Simulation summary

Crystal  Space group  Functional  Result  observed
omega-titanium  -  r²SCAN  elastic constant C13 52.41 GPa; elastic constant C33 270.6 GPa; elastic constant C44 64.55 GPa; polycrystalline Poisson's ratio ν (Hill average) 0.251; longitudinal acoustic velocity (polycrystalline average) 6.753 km/s; transverse acoustic velocity vT in polycrystalline form 3.894 km/s  C13 = 60.8 GPa (300 K, measured polycrystal stiffness), C33 = 228.4 GPa (300 K, measured polycrystal stiffness), C44 = 70.5 GPa (300 K, measured polycrystal stiffness); Ti (P63/mmc): Poisson's ratio = 0.32 (polycrystal, 295 K), transverse speed of sound = 3.12 km/s (commercially pure); Ti (hcp, P63/mmc): longitudinal speed of sound = 6260 m/s
strontium hexafluorotitanate  R-3m  r²SCAN  elastic constant C13 35.52 GPa; elastic constant C33 132.2 GPa; elastic constant C44 21.66 GPa; polycrystalline Poisson's ratio ν (Hill average) 0.343; longitudinal acoustic velocity (polycrystalline average) 4.970 km/s; transverse acoustic velocity vT in polycrystalline form 2.428 km/s  -
potassium iridium sulfide KIrS2  P-3m1  HISS  elastic constant C13 38.85 GPa; elastic constant C33 122.0 GPa; elastic constant C44 33.92 GPa; polycrystalline Poisson's ratio ν (Hill average) 0.261; longitudinal acoustic velocity (polycrystalline average) 4.880 km/s; transverse acoustic velocity vT in polycrystalline form 2.774 km/s  -
Pt-Co-Al compound Pt2CoAl4  P4/mmm  HISS  elastic constant C13 124.9 GPa; elastic constant C33 232.6 GPa; elastic constant C44 87.61 GPa; largest local magnetic moment (spin contribution) 1.721 μB; polycrystalline Poisson's ratio ν (Hill average) 0.298; longitudinal acoustic velocity (polycrystalline average) 5.418 km/s  -